Simulation summary

ordered MnSe0.5Te0.5 (space group No. 59)
functional: DFT-r2SCAN
remark: not the ground state
reflectivity at 589 nm: 33.27 %
real part of the complex refractive index at 589 nm: 3.708
k (589 nm): 0.250
real part of the complex refractive index at 193 nm: 1.423
k (193 nm): 1.637

tantalum hemicarbide (Ta2C) (space group No. 140)
functional: vdW-DF3-opt2
remark: doubtful: it includes the strain energy of another functional's geometry
formation energy: -0.2 eV atom⁻¹
experiment: Ta2C (P-3m1): formation enthalpy -51 kcal/mol (298 K)

B2 PdCu (space group Pm-3m)
functional: EAM (force field)
volume: 14 A^3/atom
experiment: volume 13.34 Å³/atom (diffraction)

RuCo4Al5 (space group Cmmm), -0.8% biaxial strain in the (001) plane
functional: DFT-PBEsol
DOS within ~0.2 eV of E_F: 0.311 states/eV per atom
strain energy: 1.890 meV/atom
average in-plane stress (tensile positive): -3.031 GPa

Pd2AuAl (space group P4/mmm)
functional: AM05
volume: 15 A^3/atom

MoIr3Co2 (space group No. 187), at the lattice parameters of MoCu3Co2
functional: DFT-PBEsol
DOS within ~0.2 eV of E_F: 0.967 states/eV per atom
spin polarization P close to the Fermi level: 2.42 %
maximum atom-resolved spin moment: 1.356 Bohr magnetons

Ge3AsO4F3 (space group No. 146), under 8 GPa
functional: DFT-r2SCAN
volume: 13 A^3/atom

ordered Al0.875In0.125As (space group No. 164), at the lattice parameters of Al7InP8
functional: DFT (LDA)
DOS within ~0.4 eV of E_F: 0.209 states/eV per atom

TaNbMn2Ni4 (space group No. 123), +1% strain along [001], no Poisson relaxation
functional: DFT-r2SCAN
mean NN distance: 2.606 Å
shortest Ni–neighbor distance in the first coordination shell: 2.606 Å
d_max from Ni to its first coordination shell: 2.652 Å

SnTa3Se6Te2 (space group P3m1), at 4.5 GPa
functional: LAK
theoretical E_g: 0.0 eV

AgCu (space group No. 123)
functional: EAM (force field)
remark: without LO-TO splitting
top zone-centre optical mode: 208 cm^-1

Pb2HgSnTe4 (space group No. 10)
functional: DFT (LDA)
remark: doubtful: it includes the strain energy of another functional's geometry
formation energy: -0.2 eV atom⁻¹

Mn6S4SeTe (space group Cm)
functional: PET-OMat-S (machine-learned potential)
remark: not the ground state
formation energy: -0.4 eV atom⁻¹

K2LiMnH6 (space group No. 164)
functional: r²SCAN+rVV10
net magnetic moment μ: 0.2 μB/atom

CuMoSe4 (space group No. 2), 67% unlike-species pairs, P-1 ordering
functional: SevenNet-l3i5 (machine-learned potential)
remark: doubtful: a label or description may not fit the structure that was computed
volume: 20 A^3/atom

Pb4Zn2Se5Te (space group No. 156)
functional: DFT-HSE06
theoretical E_g: 1.0 eV